LDA gives PtS4Se2Ta2 (C2/m) (+1.2% uniaxial strain along [010]) a density of states within about 0.2 eV of the Fermi level of 0.147 states/eV per atom.

SOGGA predicts that ε-Au3In (+2.25% biaxial strain in the (001) plane) has a density of states within about 0.2 eV of the Fermi level of 0.323 states/eV per atom and a mean in-plane stress, positive in tension of 2.192 GPa.

EV93 gives TaW3 (Immm) (-1.5% biaxial strain in the (100) plane) a density of states within about 0.2 eV of the Fermi level of 0.356 states/eV per atom and a mean Fermi velocity of 7.731 10⁵ m/s.

r²SCAN predicts that Cu2HfP2 (P-3m1) (-0.5% biaxial strain in the (0001) plane) has a density of states within about 0.2 eV of the Fermi level of 0.110 states/eV per atom, an energy relative to the unstrained cell of 0.708 meV/atom and a mean in-plane stress, positive in tension of -1.440 GPa.

PBEsol predicts that Pt7Rh2 (P-31m) has a density of states within about 0.2 eV of the Fermi level of 1.839 states/eV per atom, a shear modulus (Hill average) of 89.94 GPa, a Young's modulus (Hill average) of 244.5 GPa, an elastic constant C11 of 413.1 GPa, an elastic constant C12 of 237.2 GPa and an elastic constant C13 of 219.8 GPa.

r²SCAN gives GePt4Te5 (R-3m) a density of states within about 0.2 eV of the Fermi level of 0.458 states/eV per atom.

LDA predicts that L12 Pt3Y (Pm-3m) has a density of states within about 0.2 eV of the Fermi level of 0.698 states/eV per atom and a mean Fermi velocity of 4.141 10⁵ m/s.

PBEsol gives Fe5MnPt2 (I4/mmm) (on the lattice of MnFe5Co2) a density of states within about 0.2 eV of the Fermi level of 1.390 states/eV per atom, a spin polarisation near the Fermi level of -15.64 %, a largest spin moment on one atom of 2.296 μB, a magnetocrystalline anisotropy (positive for an easy axis) of -0.043 meV/atom, a magnetocrystalline anisotropy per volume (positive for an easy axis) of -0.637 MJ/m³ and an orbital moment of the most magnetic element of 0.052 μB.

PBEsol gives NiAs-type IrSn a density of states within about 0.2 eV of the Fermi level of 0.393 states/eV per atom and a mean Fermi velocity of 7.780 10⁵ m/s.

PBEsol gives ordered HgS0.25Se0.75 (C2/m) (on the lattice of Pb4SSe3) a density of states within about 0.2 eV of the Fermi level of 0.440 states/eV per atom.

LDA predicts that Fe2GaLa (P63/mmc) has a density of states within about 0.2 eV of the Fermi level of 0.873 states/eV per atom, a spin polarisation near the Fermi level of 13.20 % and a largest spin moment on one atom of 0.910 μB.

MVS gives Co4Mn3Pd (P-4m2) a density of states within about 0.2 eV of the Fermi level of 1.373 states/eV per atom, a spin polarisation near the Fermi level of -1.04 % and a largest spin moment on one atom of 4.070 μB.

PBEsol gives Au5Bi (P2/m) a density of states within about 0.2 eV of the Fermi level of 0.311 states/eV per atom.

PBEsol gives Ge2Nb3Sn2Ti (P3m1) a density of states within about 0.2 eV of the Fermi level of 0.488 states/eV per atom, a shear modulus (Hill average) of 52.67 GPa, a Young's modulus (Hill average) of 139.2 GPa, an elastic constant C11 of 158.7 GPa, an elastic constant C12 of 105.1 GPa and an elastic constant C13 of 117.5 GPa.

HSE06 gives C4MoSi2W (P3m1) a density of states within about 0.2 eV of the Fermi level of 0.258 states/eV per atom.

HSE06 gives Ag2SeTe2 (C2/m) (-1.5% biaxial strain in the (001) plane) a density of states within about 0.2 eV of the Fermi level of 0.361 states/eV per atom.

r²SCAN predicts that C2Ge3Pb5 (R3m) has a density of states within about 0.2 eV of the Fermi level of 0.212 states/eV per atom.

WC predicts that monoclinic BaBiO3 (C2/m) has a density of states within about 0.2 eV of the Fermi level of 0.095 states/eV per atom.

r²SCAN predicts that S4Te2Ti3 (P-3m1) has a density of states within about 0.2 eV of the Fermi level of 0.343 states/eV per atom.

r²SCAN predicts that Pt2Si2Zr (I4/mmm) (on the lattice of ZrNi2Si2) has a density of states within about 0.2 eV of the Fermi level of 0.506 states/eV per atom.

r2SCAN+SOC gives hexagonal B2Ti a density of states within about 0.2 eV of the Fermi level of 0.134 states/eV per atom.

PBEsol gives Cu4Ti3 (I4/mmm) (-0.8% uniaxial strain along [001]) a density of states within about 0.2 eV of the Fermi level of 0.550 states/eV per atom, a spin polarisation near the Fermi level of 3.21 %, a largest spin moment on one atom of 0.247 μB, an energy relative to the unstrained cell of 0.443 meV/atom and a uniaxial stress, positive in tension of -1.227 GPa. Experiment gives unstrained Cu4Ti3 (I4/mmm) an ordered moment of 0.17 μB (single crystal, for Ti, 5 K, single-crystal neutron diffraction).

r²SCAN gives Mn5Ni (Pmmm) a density of states within about 0.2 eV of the Fermi level of 1.099 states/eV per atom.

mBEEF gives Ga2MoTa2 (P4/mbm) a density of states within about 0.2 eV of the Fermi level of 0.289 states/eV per atom.

PBEsol predicts that LaGe4C4 (P-6m2) has a density of states within about 0.2 eV of the Fermi level of 0.381 states/eV per atom.

PBEsol predicts that F6RuY (R-3m) has a density of states within about 0.2 eV of the Fermi level of 0.862 states/eV per atom, a spin polarisation near the Fermi level of -99.81 % and a largest spin moment on one atom of 0.679 μB.

r²SCAN predicts that Zr5Tl (P-62m) has a density of states within about 0.2 eV of the Fermi level of 0.781 states/eV per atom and an energy relative to the Cmmm structure of 42.72 meV/atom.

TPSS gives La4O3 (I4/mmm) a density of states within about 0.2 eV of the Fermi level of 0.670 states/eV per atom.

rev-vdW-DF2 gives Ag4AuHf (F-43m) a density of states within about 0.2 eV of the Fermi level of 0.560 states/eV per atom.

PBEsol gives YSb (Pm-3m) (on the lattice of LaSb) a density of states within about 0.2 eV of the Fermi level of 0.935 states/eV per atom.

PBEsol gives Pt3AgNi4 (P2/m) a density of states within about 0.2 eV of the Fermi level of 1.273 states/eV per atom, a spin polarisation near the Fermi level of -63.44 % and a largest spin moment on one atom of 0.788 μB.

MVS predicts that CoGeRh2 (I4/mmm) has a density of states within about 0.2 eV of the Fermi level of 0.913 states/eV per atom, a mean Fermi velocity of 2.815 10⁵ m/s, a spin polarisation near the Fermi level of -67.22 % and a largest spin moment on one atom of 2.045 μB.